Calculated properties

Q: What does MACE-MPA-0 (machine-learned potential) give for ordered Sn₀.₅Ge₁.₅SiN₄ (Pm)?
A: The average volume per atom is 13 Å³/atom.

Q: What does PBEsol give for GeSiO4 (I41md) (+0.5% uniaxial strain along [110])?
A: The average volume per atom is 9 Å³/atom.

Q: What does LAK give for K₂Ca₂AsBi (P4mm)?
A: The average volume per atom is 37 Å³/atom.

Q: What does PBE give for LaCrGe₃ (P6₃/mmc) (+1.5% uniaxial deformation along [112̄0])?
A: The average volume per atom is 19 Å³/atom.
As measured, unstrained LaCrGe3 (P63/mmc) has a volume of 19.20 Å³/atom (295 K, diffraction).

Task: estimate the PET-OMAD-S (machine-learned potential) result for CoMoGe₂ (P2₁) (+1% uniaxial deformation along [010]).
Answer: average volume per atom 14 Å³/atom

Task: estimate the PET-OMAD-S (machine-learned potential) result for ε-Ag₃Sn (-1.6% (001) biaxial strain).
Answer: average volume per atom 18 Å³/atom
As measured, unstrained Ag3Sn (Pmmn) has a volume of 18.49 Å³/atom (diffraction).

Task: estimate the PET-OMat-S (machine-learned potential) result for Ti4Al2CN (P-3m1) (at 2.5 GPa).
Answer: average volume per atom 13 Å³/atom

Q: What does PET-OMat-S (machine-learned potential) give for Mg₂LaPd₉ (R3̄m)?
A: The average volume per atom is 18 Å³/atom.